Crystal; Symmetry; Case; Functional; Remark; top zone-centre optical mode [cm^-1]; observed
6H-SiC; P63mc; +2% biaxial strain in the (11-20) plane; r²SCAN; without LO-TO splitting; 911; unstrained SiC (3-layer polytype, F-43m): highest zone-centre phonon = 795 cm⁻¹ (Raman)